Simulation summary

* ScInO3 (R3c), on the lattice of InGaO3: LDA computed energy gap 3.3 eV
* TiHfCN (R3m): revTPSS computed energy gap 0.0 eV
* CoPtPdNi (Pm): PBEsol computed energy gap 0.0 eV
* TiPbAg2O4 (P-3m1), at a pressure of 4 GPa: HSE03 computed energy gap 0.0 eV
* Hf3ZrSe7Te, sheet, +2.4% biaxial strain in its plane: PBEsol computed energy gap 0.2 eV
* α-Li2O, (001) plane strained biaxially by +3.6%, remaining dimensions unchanged: GW (G0W0 from PBE) computed energy gap 7.0 eV; vs observed: unstrained Li2O (Fm-3m): band gap 8.0 eV
* rock-salt SrTe, biaxially strained by -3.6% in the (111) plane: r2SCAN computed energy gap 1.8 eV; vs observed: unstrained SrTe (Fm-3m): smallest direct gap 3.6 eV (optical spectroscopy)
* GaInPdLa (Cmmm): rSCAN computed energy gap 0.0 eV
* ZrCaO3 (Pm-3m), cell parameters taken from CaTiO3: PBE computed energy gap 3.5 eV
* Zr2Nb3N5 (R-3m): PBE computed energy gap 0.0 eV
* Cd3Se2Te (Cmc21): HSE06@PBE computed energy gap 1.0 eV
* PdCd3 (Pm-3m), -1.5% uniaxial strain along [001]: PBEsol computed energy gap 0.0 eV
* ordered Sn0.3125Ge0.6875 (Pm), biaxially strained by -0.8% in the (001) plane: HSE06 (remark: doubtful: the step to a band edge, which was taken from another method's bands, may not hold here) computed energy gap 0.0 eV
* ordered CdS0.75Se0.25 (R3m), (0001) plane strained biaxially by +2%, remaining dimensions unchanged: PBE+D3(BJ) computed energy gap 0.6 eV
* SnMgSeTe (P4/mmm), under uniaxial strain of +1.5% in the [110] direction: HSE06 computed energy gap 0.0 eV
* InGaAsP (Pmm2): HSEsol computed energy gap 1.1 eV
* GaTl2InSe4 (P2/m), (001) plane strained biaxially by +1.5%, remaining dimensions unchanged: PBEsol computed energy gap 0.0 eV
* Cd2STe (P3m1): mBJ computed energy gap 1.3 eV
* Ga3In5Te3Se5 (Cm), under uniaxial strain of -3% in the [010] direction: LDA computed energy gap 0.2 eV
* CdS (Cmcm), cell parameters taken from MnS: HSE03 computed energy gap 1.7 eV; vs observed: unstrained CdS (P63mc): band gap 2.5 eV
* Pb2Cs2Cl3Br3 (P4mm): PBEsol computed energy gap 1.5 eV; vs observed: CsPbBr1.5Cl1.5 (alloy, Pnma): band gap 2.72 eV
* Al2YScO6 (R32): PBE computed energy gap 4.0 eV
* Ni2Cu3 (C2/m), -4.5% biaxial strain in the (001) plane, other dimensions held: r2SCAN computed energy gap 0.0 eV
* PbSi4C7 (P-6), cell parameters taken from GeSi4C7: HSE06@PBE computed energy gap 0.8 eV
* GeSb2S4 (R3m), biaxially strained by +1.5% in the (0001) plane: PBE0 (remark: doubtful: the step to a band edge, which was taken from another method's bands, may not hold here) computed energy gap 0.7 eV
* CoPdSi2 (P21), +2% biaxial strain in the (001) plane: WC computed energy gap 0.0 eV
* YAlO3 (R-3c), +1.5% biaxial strain in the (0001) plane, other dimensions held: PBE0@PBE computed energy gap 7.6 eV
* TiZrPb2O6 (P4mm): PBE0 computed energy gap 4.5 eV
* PbCd3Se4 (Amm2), cell parameters taken from Cd3PbS4: HSE06 (remark: doubtful: a control may not isolate what it is meant to, or may not be quite as described) computed energy gap 0.3 eV
* TiCu2MgO4 (P-6m2): WC computed energy gap 0.0 eV
* GaAlIn2Sc2N6 (Pm): PW91 computed energy gap 1.6 eV
* Ni3CdGe4O8 (Pm): HSE06 (remark: not the ground state) computed energy gap 0.0 eV